Computed values

Ca$_{2}$BiNbO$_{6}$ [No. 12]; HSE; formation energy: -2.53 eV/atom
HfW2N [P4/nmm]; MACE-MPA-0 (machine-learned potential); formation energy: -0.80 eV/atom
silver aluminum sulfide [No. 166], (0001) in-plane biaxial strain of +2%, no out-of-plane cell relaxation; HSE; calculated smallest direct gap: 3.337 eV; vs expt.: unstrained AgAlS2 (I-42d): band gap = 3.13 eV (single crystal, room-temperature gap)
SrMg$_{2}$Sb$_{2}$O$_{8}$ [No. 148], cell parameters taken from SrMg$_{2}$P$_{2}$O$_{8}$; r²SCAN; static dielectric constant: 14.7
YAl$_{2}$Ga$_{2}$ [No. 139]; r²SCAN (remark: doubtful: it relaxed to a cell whose proportions differ from the given one's by over 8%); formation energy: -0.30 eV/atom
SnPt$_{2}$S$_{2}$Se$_{4}$ [No. 5]; HSE06+D3(BJ) (remark: without LO-TO splitting); highest zone-center phonon frequency: 338 cm-1
PdPtIn$_{2}$ [No. 225], cell parameters taken from PdNiIn$_{2}$; r²SCAN; density of states within about 0.2 eV of the Fermi level: 0.285 states/eV per atom; mean Fermi velocity: 11.96 10⁵ m/s
ordered CaLaAgSe$_{0.5}$S$_{2.5}$ [No. 8]; r²SCAN (remark: doubtful); hole mass (harmonic mean over directions): 0.499 m_e
CaZn$_{3}$Se$_{3}$Te [No. 160]; HSE (remark: without LO-TO splitting); highest zone-center phonon frequency: 259 cm-1
InBiO4 [Cmmm]; SevenNet-l3i5 (machine-learned potential); lowest optical phonon at the zone centre (negative if imaginary): 79.45 cm⁻¹
ordered YCoSi$_{0.25}$Ge$_{0.75}$ [No. 107]; PET-OMat-S (machine-learned potential); formation energy: -0.69 eV/atom
ZrSe$_{2}$Cl$_{2}$ [No. 2]; r2SCAN+D3(BJ) (remark: doubtful); mean electron effective mass: 2.26 m_e